Calculated properties

compound; symmetry; case; measured; functional; remark; volume [Å³/atom]
MgZrIrAl; F-43m; -; -; r2SCAN+rVV10; -; 16.4
Ti₁₀CdIn; C2/m; -; -; PBEsol; -; 17.2
Pt₂Al₃; I4/mmm; -; -; HSEsol; -; 14.4
CoB; P6₃/mmc; -; CoB (Pnma): volume = 7.86 Å³/atom (diffraction); r2SCAN+rVV10; -; 8.0
MoPtAl₂; P4/mmm; -1% equibiaxial strain in (001); -; HSEsol+SOC; -; 14.2
Si₃C; P3̄m1; -; -; r2SCAN; -; 14.7
chalcopyrite ZnSiN₂; -; P = 1.5 GPa; -; PET-MAD-S 1.6+D3(BJ) (machine-learned potential); -; 10.1
Ag2Pd3Zn; P4/mmm; -; -; N12; -; 15.2
Hf₄CN; Cmmm; -; -; r2SCAN; -; 15.8
Sc₂InN₃; Immm; -; -; MS0; -; 11.9
NbCu; P63/mmc; -; -; HISS; -; 16.2
NaScOsH₆; F4̄3m; -; -; PBEsol+D3(BJ); -; 8.1
PtLi₃; Pmmm; -; -; LDA; -; 13.8
MgHfSiO5; Cc; at 12 GPa; -; PBEsol; -; 11.1
Ga₂AlAsP₄; Amm2; -; -; PBEsol; -; 20.7
Zn₂GeSiSb₃As; P1; -; -; r2SCANh; -; 26.2
CrRu₂In; R3̄m; -; -; SevenNet-l3i5 (machine-learned potential); not the ground state; 15.1
WMo₂Ta; P4/mmm; -; -; PET-OMAD-S (machine-learned potential); -; 15.9
Nb₇MoC₄; P3m1; -; -; SG4; -; 13.6
AgPN₂; I4̄2d; P = 16 GPa; -; PBEsol; -; 10.2
La₃Au₃SbAs₂H₃; R3; -; -; LDA; -; 18.4
Ti₆PdAs₂; P6̄2m; -; -; r2SCAN; -; 16.2
Pd₂NiAl₃; P4/mmm; -; -; HSE06; -; 13.4
Pt₂AgAu₅; I4/mmm; -; -; PBEsol; -; 16.4